We ran hybrid DFT (HSE06) on KLaZrTiO6 [P2/m] (at 6 GPa) and found that its calculated band gap is 3.64 eV. When AgAl [P-6m2] is calculated with revPBE, the calculated band gap is 0.00 eV. We ran GLLB-SC on ordered Cd0.5Zn0.5S [P3m1] and found that its calculated band gap is 2.72 eV. We ran PBE+D3 on orthorhombic magnesium silicon nitride [Pna21] (-1% (010) biaxial strain) and found that its calculated band gap is 4.31 eV. In experiments on unstrained MgSiN2 (wurtzite-type superstructure, orthorhombic, Pna21), the band gap is 5.6 eV (powder, X-ray absorption and emission spectroscopy). We ran HSE06@PBE on Zr3GeO8 [I-42m] and found that its calculated band gap is 6.09 eV. When ordered CdSe0.5Te0.5 [P3m1] (-1% (11-20) biaxial strain) is calculated with HSE06@PBE, the calculated band gap is 0.98 eV. We ran DFT (r2SCAN) on La2YAlO6 [C2/m] (using the La2ScAlO6 cell parameters) and found that its calculated band gap is 4.49 eV. When MoCrO5S [Pm] (-1.5% biaxial strain parallel to (001), zero out-of-plane strain) is calculated with HSEsol, the calculated band gap is 2.11 eV. When Zn5S3Se2 [R3m] is calculated with PBE+D3(BJ), the calculated band gap is 1.87 eV. We ran PBE+D3 on ordered GaTe0.5Se0.5 [P-3m1] and found that its calculated band gap is 0.38 eV. In experiments on GaTe0.5Se0.5 (alloy, monoclinic, C2/m), the band gap is 1.8 eV (nanostructure, photoluminescence). When MnNiCo6 [P4/mmm] is calculated with DFT (LDA) (remark: doubtful), the calculated band gap is 0.00 eV. When Sn4S6SeTe [P3m1] is calculated with hybrid DFT (HSE06), the calculated band gap is 0.00 eV. When KSrFe4As4 [C2/m] is calculated with AM05, the calculated band gap is 0.00 eV. We ran hybrid DFT (HSE06) on AgPO3 [Fd-3m] and found that its calculated band gap is 2.05 eV. When tetragonal potassium hexafluoroantimonate [P42/mcm] is calculated with PBEsol+D3(BJ), the calculated band gap is 5.01 eV. We ran DFT-PBEsol on silver bromide [Fm-3m] (using the AgCl cell parameters) and found that its calculated band gap is 0.51 eV. Measurements on unstrained AgBr (rock-salt, Fm-3m) find a band gap of 2.7 eV. We ran DFT (r2SCAN) on CoCuAl2 [P4/mmm] (at 4 GPa) and found that its calculated band gap is 0.00 eV. When NiFe [R-3m] is calculated with LDA (VWN), the calculated band gap is 0.00 eV. When ordered In0.5Al0.5N [P3m1] (+0.5% uniaxial strain parallel to [0001]) is calculated with GW (G0W0 from PBE), the calculated band gap is 1.84 eV. When In0.5Al0.5N (alloy, wurtzite, P63mc) is measured, the optical gap is 2.56 eV (film, sputtered on sapphire, degenerate n-type 10^20-10^21 cm-3, Burstein-Moss shifted). When zirconium tetrachloride [P2/c] is calculated with HSE06@PBE, the calculated band gap is 5.18 eV. When ScZrRu3Ni3 [P-4m2] (at 2.5 GPa) is calculated with DFT-PBEsol, the calculated band gap is 0.00 eV. When TiCoPtAl [Pmmm] (-1.6% biaxial strain in the (001) plane) is calculated with DFT-PBEsol, the calculated band gap is 0.00 eV. When vanadium nitride [Fm-3m] (at 9 GPa) is calculated with LAK, the calculated band gap is 0.00 eV. In the lab, VN (NaCl type, Fm-3m) at ambient pressure shows a band gap of 0 eV (a metal, no gap). We ran DFT-PBEsol on sodium lanthanum titanate [I-42m] (+1.2% (001) biaxial strain) and found that its calculated band gap is 2.02 eV.